rhombohedral Sc2Hf2Zr in R-3m was studied in r2SCAN, where its cell length a equals 3.200 Å and its c-axis length equals 39.54 Å.

Substitutional cesium on the rubidium site (site 2 of 2) in monoclinic Rb2Po3 in Cc (sublattice concentration 1/12) was studied in r2SCAN, where its cell length a equals 8.747 Å, its cell length b equals 12.00 Å, its c-axis length equals 8.581 Å, its average nearest-neighbor distance at the 9-coordinate dopant site equals 3.996 Å and its volumetric strain based on volume per atom equals 1.020 %.

orthorhombic TlPbBr3 in Cmcm was studied in HSE06, where its cell length a equals 4.436 Å, its cell length b equals 14.59 Å and its c-axis length equals 11.20 Å.

Measurements on CuC2N3 (Cmcm) find a = 3.563, b = 6.111, c = 15.259 Å (293 K, powder X-ray diffraction, on the paper's own axes). orthorhombic CuC2N3 in Cmcm was studied in r²SCAN+D3(BJ), where its cell length a equals 3.391 Å, its cell length b equals 5.821 Å and its c-axis length equals 15.62 Å.

Fe substituting for Si in Cu2HgSiS2Se2 in Fmm2 (1 in 4) was studied in r2SCAN, where its cell length a equals 7.915 Å, its cell length b equals 7.932 Å, its c-axis length equals 10.67 Å, its average nearest-neighbor distance at the 4-coordinate dopant site equals 2.312 Å and its volumetric strain based on volume per atom equals 0.449 %.

Within r2SCAN, substitutional bismuth on the silicon site in orthorhombic FeAl3Si2 in Pbcn (sublattice concentration 1/8) is found to have a cell length a of 6.110 Å, a cell length b of 6.106 Å, a c-axis length of 9.592 Å, an average nearest-neighbor distance at the 9-coordinate dopant site of 2.826 Å and a volumetric strain based on volume per atom of 4.860 %.

Measurements on KBH4 (P42/nmc) find a = 4.684, c = 6.571 Å (diffraction). Within r2SCAN, KBH4 in P42/nmc is found to have a cell length a of 4.678 Å and a c-axis length of 6.558 Å.

Within r2SCAN, monoclinic Ti4CN3 in P2/c is found to have a cell length a of 5.217 Å, a cell length b of 6.017 Å, a c-axis length of 5.212 Å, a ρ_calc of 5.287 g/cm³, an avg. NN distance rNN of 2.103 Å and a conventional unit cell angle β of 109.5 deg.

Within r2SCAN, substitutional germanium on the gallium site (site 2 of 2) in tetragonal Ga3Al2As5 in I-4m2 (sublattice concentration 1/9) is found to have a cell length a of 4.030 Å, a c-axis length of 28.41 Å, an average nearest-neighbor distance at the 4-coordinate dopant site of 2.522 Å and a volumetric strain based on volume per atom of 1.103 %.

Substitutional cadmium on the palladium site (8-fold site) in trigonal Mg3Pd4Al2 in P-3m1 (sublattice concentration 1/16) was studied in r2SCAN, where its cell length a equals 4.392 Å, its c-axis length equals 8.408 Å, its average nearest-neighbor distance at the 8-coordinate dopant site equals 2.774 Å and its volumetric strain based on volume per atom equals 1.429 %.

Within r2SCAN, substitutional ruthenium on the vanadium site in orthorhombic NbVO5 in Pnma (sublattice concentration 1/4) is found to have a cell length a of 11.94 Å, a cell length b of 5.566 Å, a c-axis length of 7.019 Å, an average nearest-neighbor distance at the 4-coordinate dopant site of 1.783 Å and a volumetric strain based on volume per atom of 1.022 %.

Within r2SCAN, substitutional zinc on the gallium site in rhombohedral Ta2GaC in R3m (25% Zn-doped) is found to have a cell length a of 3.084 Å, a c-axis length of 20.67 Å, an average nearest-neighbor distance at the 13-coordinate dopant site of 2.993 Å and a volumetric strain based on volume per atom of 0.117 %.